First-principles data

compound & symmetry & system & observed & functional & result \\
\hline
YPd3Al2 & P63/mmc & - & - & r²SCAN+rVV10 & rigidity modulus 59 GPa; Young's modulus (Y) 154 GPa \\
AlCV$_2$ MAX phase & P6$_3$/mmc & - & density = 4.81 g/cm³ (polycrystal) & DFT (PBEsol) & density ρ 5.01 g/cm3; decomposition energy ΔE$_d$ (compound minus competing phases) -58 meV atom⁻¹; density of states at the Fermi level 0.58 per eV per atom \\
CaZr4Se8 & R-3m & - & - & r2SCAN meta-GGA & bulk modulus B$_0$ 39 GPa \\
InAlSb2 & P-4m2 & - & - & DD-r²SCANH with spin-orbit coupling & theoretical energy band gap 1.14 eV \\
Ba$_2$MoO$_5$ & P1 & - & - & HSE06 hybrid DFT & volume 19.6 Å^3/atom \\
Mg$_2$MoO$_5$ & C2/m & - & - & r2SCAN meta-GGA & E$_f$ -2.55 eV/atom \\
alpha-O$_8$V$_2$Zn$_3$ & - & - & band gap = 2.96 eV (powder, UV-vis absorption edge with integrating sphere) & HSE06 hybrid DFT & theoretical direct band gap 4.41 eV \\
FeIr$_4$(121) surface & I4/m & - & - & r2SCAN meta-GGA & work function Φ 5.31 eV \\
HgMg$_2$Te$_3$ & Cc & Na in an interstitial position & - & r²SCAN+rVV10, against HSE06's band edges & donor level below the CBM 0.41 eV; acceptor level above the VBM 1.67 eV; ionization energy of the deepest defect level, measured from the nearer band edge 0.41 eV \\
wolframite-type MgMoO$_4$ & - & - & - & HSE06 hybrid DFT & magnetic moment per atom 0.00 μ_B/atom \\
rhombohedral O$_4$SrU & - & - & formation enthalpy = -1990.3 kJ/mol (α, 298.15 K, solution calorimetry) & r2SCAN meta-GGA & E$_f$ -3.45 eV/atom \\
Ca7MgV8O16 & C2/m & (10-1) surface & - & r2SCAN meta-GGA & valence band maximum below the vacuum level 2.47 eV \\
Cs2Rh3S6 & C2/m & - & - & r2SCAN meta-GGA & magnetic moment per atom 0.00 μ_B/atom \\
Cs2AgScBr6 & Fm-3m & - & - & r2SCAN meta-GGA & minimum directional electron effective mass 5.95 m₀; heaviest principal electron mass 5.95 m₀; vertical energy gap from the conduction band edge to the next band up 0.02 eV; closest approach in energy of the next band to the lowest conduction band in the vicinity of the CBM 0.00 eV; abs(E$_c$↑ − E$_c$↓) 0.00 eV; lowest hole effective mass in any crystal direction 0.88 m₀ \\
AsCoNb & Pnma & - & - & DFT (PBEsol) & E$_f$ -0.61 eV/atom \\
Ru$_3$W & P6$_3$/mmc & - & - & r2SCAN meta-GGA & rigidity modulus 173 GPa; Young's modulus (Y) 442 GPa \\